Task: estimate the DFT-LDA result for ScGeTe in No. 129.
Answer: volume 20.8 Å³ per atom

Task: estimate the rigid-ion Morse (force field) result for Sn₂Ca₃SrO₈ in No. 6.
Answer: volume 13.6 Å³ per atom

Task: estimate the PET-OMat-S (machine-learned potential) result for Zn5S3Te2 in Imm2.
Answer: volume 23.6 Å³ per atom

Q: What does DFT-LDA give for Al₂SrC₂ in No. 164 (+1.6% (0001) biaxial strain)?
A: The volume is 14.0 Å³ per atom.

Task: estimate the GGA-PBEsol result for Li5Ag3 in Cmmm.
Answer: volume 15.5 Å³ per atom

Q: What does optB88-vdW give for Sn₃Si₂ in No. 160?
A: The volume is 29.7 Å³ per atom.

Q: What does GGA-PBEsol give for AlZnCu₄Zr₂ in No. 164?
A: The volume is 14.9 Å³ per atom.

Task: estimate the HSE06 hybrid DFT result for InB₃Sb₄ in No. 8.
Answer: volume 21.5 Å³ per atom

Q: What does HSEsol give for IrBa₂O₃ in No. 71?
A: The volume is 16.8 Å³ per atom.

Q: What does MACE-MPA-0+D3(BJ) (machine-learned potential) give for YScCO in P63mc?
A: The volume is 15.3 Å³ per atom.

Task: estimate the r2SCAN meta-GGA result for V₅Sc in No. 65.
Answer: volume 14.7 Å³ per atom

Task: estimate the r2SCAN meta-GGA result for Y₂SeS in No. 160.
Answer: volume 22.7 Å³ per atom

Task: estimate the GGA-PBEsol result for Ga5P2As2Sb in R3m (at 6 GPa).
Answer: volume 21.1 Å³ per atom

Task: estimate the DFT-LDA result for ZnBa₂O₃ in No. 71.
Answer: volume 16.7 Å³ per atom
Measurements on ZnBa2O3 (C2/c) find a volume of 17.36 Å³/atom (diffraction).

Q: What does r2SCAN meta-GGA give for AlGa₂InSb₄ in No. 25?
A: The volume is 30.5 Å³ per atom.

Q: What does optB88-vdW give for CdHgZn4Se2Te4 in P2?
A: The volume is 27.2 Å³ per atom.

Q: What does HSE06 hybrid DFT give for Mo₅Ta in No. 65?
A: The volume is 15.8 Å³ per atom.

Q: What does rev-vdW-DF2 give for AlCuBa₂ in No. 160?
A: The volume is 38.1 Å³ per atom.

Q: What does r2SCAN meta-GGA give for K3HfZr2Te6 in Cm?
A: The volume is 31.5 Å³ per atom.

Q: What does GGA-PBEsol give for cubic strontium chloride?
A: The volume is 27.5 Å³ per atom.
As measured, it has a volume of 28.23 Å³/atom (diffraction).

Q: What does GGA-PBEsol give for Mg₂Ge₂PBi₂As in No. 5?
A: The volume is 27.8 Å³ per atom.

Task: estimate the DFT-LDA result for CdSO₄ (cadmium(II) sulfate) in No. 82.
Answer: volume 16.5 Å³ per atom
Experimentally, CdSO4 (Pmn21) has a volume of 12.12 Å³/atom (diffraction).

Task: estimate the GGA-PBEsol result for V₂CN in No. 187.
Answer: volume 10.0 Å³ per atom

Q: What does r2SCAN+rVV10 give for Sn₂CuNiCo in No. 156?
A: The volume is 15.4 Å³ per atom.